hexagonal ordered In0.5Ga0.5S (P63mc), ε_biaxial = +1.5%, strain plane (0001)
functional: PBE+D3(BJ)
lattice constant a: 3.777 Å
lattice constant c: 15.73 Å

fcc nickel, substitutional Fe impurity, 1 out of 27
functional: PBE
lattice constant a: 3.522 Å
mean distance from the doped site to its 12 nearest neighbours: 2.484 Å
change in volume per atom: 0.254 %

rhombohedral Bi (R-3m)
functional: PBE
lattice constant a: 4.585 Å
lattice constant c: 12.14 Å
density: 9.419 g/cm³
mean distance to the nearest neighbour: 3.108 Å
shortest distance between two atoms: 3.108 Å
observed: a = 4.546, c = 11.862 Å (rhombohedral, 298 K, hexagonal axes), density = 9.78 g/cm³ (rhombohedral, 293 K)

tetragonal ordered Hf0.5Ti0.5O2 (I-4m2), vanadium substituting for Ti, 1 out of 5
functional: PBEsol
lattice constant a: 3.877 Å
lattice constant c: 10.02 Å
mean distance from the doped site to its 6 nearest neighbours: 1.938 Å
change in volume per atom: -0.595 %

Ta2NbC3 (P-3m1)
functional: PBEsol
lattice constant a: 3.142 Å
lattice constant c: 7.704 Å
density: 12.37 g/cm³
mean distance to the nearest neighbour: 2.216 Å
shortest distance between two atoms: 2.210 Å

orthorhombic perovskite strontium hafnate (Pnma)
functional: r²SCAN
lattice constant a: 5.798 Å
lattice constant b: 8.165 Å
lattice constant c: 5.769 Å
observed: a = 5.765, b = 8.134, c = 5.752 Å (powder, neutron diffraction, on the paper's own axes)

tetragonal Hf2SnSiO8 (I-4m2)
functional: r²SCAN
lattice constant a: 6.679 Å
lattice constant c: 6.377 Å

β-bismuth monoiodide, S substituting for I (site 2 of 2), 1 out of 12
functional: r2SCAN+D3(BJ)
lattice constant a: 14.63 Å
lattice constant b: 4.347 Å
lattice constant c: 10.66 Å
mean distance from the doped site to its 2 nearest neighbours: 2.601 Å
change in volume per atom: -2.674 %

Ga2Al3As4Sb (Cm), Si substituting for Ga (next to 1 As and 3 Sb), 1 in 6
functional: PBEsol
lattice constant a: 7.078 Å
lattice constant b: 4.062 Å
lattice constant c: 16.79 Å
mean distance from the doped site to its 4 nearest neighbours: 2.514 Å
change in volume per atom: -0.219 %

orthorhombic Cs2CuNbSe4 (cesium copper niobium selenide) (Fddd)
functional: PBEsol
lattice constant a: 5.719 Å
lattice constant b: 14.44 Å
lattice constant c: 25.14 Å
density: 4.723 g/cm³
mean distance to the nearest neighbour: 2.719 Å
shortest distance between two atoms: 2.409 Å
observed: a = 5.804, b = 14.486, c = 25.418 Å (293 K, X-ray diffraction, on the paper's own axes)

rhombohedral InGaAsSb (R3m), Cd substituting for In, 1 out of 7
functional: PBE
lattice constant a: 4.371 Å
lattice constant c: 21.48 Å
mean distance from the doped site to its 4 nearest neighbours: 2.706 Å
change in volume per atom: -0.877 %

monoclinic Ti3MoSi2C6 (C2)
functional: r²SCAN
lattice constant a: 10.24 Å
lattice constant b: 4.576 Å
lattice constant c: 6.547 Å

tetragonal CaCd3Si (calcium cadmium silicide) (P4/nmm)
functional: PBEsol
lattice constant a: 6.154 Å
lattice constant c: 5.906 Å
density: 6.019 g/cm³
mean distance to the nearest neighbour: 2.741 Å
mean distance from Si to its 5 nearest neighbours: 2.655 Å

rhombohedral GePbCSn (R3m)
functional: rev-vdW-DF2
lattice constant a: 4.056 Å
lattice constant c: 20.42 Å

rhombohedral KNbS3 (potassium niobium sulfide) (R3m)
functional: PBEsol
lattice constant a: 6.824 Å
lattice constant c: 8.505 Å
density: 3.314 g/cm³
mean distance to the nearest neighbour: 2.497 Å
mean distance from Nb to its 3 nearest neighbours: 2.275 Å

orthorhombic Sc2AlN3 (scandium aluminum nitride) (Immm)
functional: PBEsol
lattice constant a: 3.060 Å
lattice constant b: 4.411 Å
lattice constant c: 9.149 Å
density: 4.274 g/cm³
mean distance to the nearest neighbour: 2.127 Å
shortest distance between two atoms: 2.095 Å

BaCu (P63/mmc)
functional: PBE
lattice constant a: 4.470 Å
lattice constant c: 16.70 Å
density: 4.617 g/cm³
mean distance to the nearest neighbour: 2.951 Å
shortest distance between two atoms: 2.581 Å
observed: a = 4.499, c = 16.25 Å

trigonal WMoS3Se (P3m1), Bi substituting for Se, 1 out of 4
functional: PBE+D3(BJ)
lattice constant a: 3.184 Å
lattice constant c: 12.50 Å
mean distance from the doped site to its 3 nearest neighbours: 2.870 Å
change in volume per atom: 2.047 %

SiSSe, sheet
functional: PBE
lattice constant a: 3.406 Å
mean distance to the nearest neighbour: 2.388 Å
height between the outermost atoms: 2.759 Å
mean distance from Si to its 6 nearest neighbours: 2.403 Å

ScInN2 (P2/m)
functional: PBEsol
lattice constant a: 5.554 Å
lattice constant b: 3.241 Å
lattice constant c: 7.934 Å

rhombohedral ordered Si0.5Ge0.25Sn0.25 (R3m)
functional: PBE
lattice constant a: 4.111 Å
lattice constant c: 20.33 Å
density: 4.144 g/cm³
mean distance to the nearest neighbour: 2.473 Å
shortest distance between two atoms other than H: 2.414 Å

rhombohedral InAlCTe (R3m)
functional: PBEsol
lattice constant a: 3.576 Å
lattice constant c: 21.87 Å

defect chalcopyrite mercury gallium telluride
functional: PBEsol
lattice constant a: 6.093 Å
lattice constant c: 11.81 Å
observed: a = 6.025 Å (tetragonal defect chalcopyrite type)

tetragonal SrAuSi3 (strontium gold silicide) (I4mm)
functional: PBE
lattice constant a: 4.450 Å
lattice constant c: 9.963 Å
density: 6.208 g/cm³
mean distance to the nearest neighbour: 2.685 Å
shortest distance between two atoms: 2.533 Å
observed: a = 4.409, c = 9.947 Å

trigonal MgZn5O6 (magnesium zinc oxide) (P3m1), Ga substituting for Zn (site 4 of 5), 1 out of 15
functional: PBEsol
lattice constant a: 3.251 Å
lattice constant c: 15.65 Å
mean distance from the doped site to its 4 nearest neighbours: 1.890 Å
change in volume per atom: 0.690 %

orthorhombic Si4CGe3 (Amm2), S substituting for C, 1 out of 4
functional: PBEsol
lattice constant a: 3.793 Å
lattice constant b: 7.511 Å
lattice constant c: 10.70 Å
mean distance from the doped site to its 4 nearest neighbours: 2.670 Å
change in volume per atom: 3.352 %

monoclinic ordered Hf0.5Zr0.5S2 (P21/m)
functional: PBEsol
lattice constant a: 6.498 Å
lattice constant b: 3.751 Å
lattice constant c: 10.06 Å

2H-tungsten diselenide (P63/mmc)
functional: rev-vdW-DF2
lattice constant a: 3.303 Å
lattice constant c: 13.10 Å
observed: a = 3.29, c = 12.97 Å (diffraction)

In2GaAl3N6 (P3m1), Ge substituting for N (site 6 of 6), 1 in 18
functional: r²SCAN
lattice constant a: 3.300 Å
lattice constant c: 16.27 Å
mean distance from the doped site to its 4 nearest neighbours: 2.417 Å
change in volume per atom: 4.604 %

rhombohedral ordered Ge0.125Si0.875 (R3m), Sb substituting for Ge, 1 out of 4
functional: LDA
lattice constant a: 3.864 Å
mean distance from the doped site to its 4 nearest neighbours: 2.547 Å
change in volume per atom: 1.196 %

rhombohedral InScO3 (indium scandium oxide) (R3c)
functional: PBE
lattice constant a: 5.467 Å
lattice constant c: 14.64 Å
density: 5.464 g/cm³
mean distance to the nearest neighbour: 2.095 Å
mean distance from Sc to its 6 nearest neighbours: 2.152 Å

monoclinic Li2In2SeS3 (C2), Sn substituting for In, 12.5% Sn doping
functional: r²SCAN
lattice constant a: 12.81 Å
lattice constant b: 5.738 Å
lattice constant c: 5.818 Å
mean distance from the doped site to its 4 nearest neighbours: 2.616 Å
change in volume per atom: 0.832 %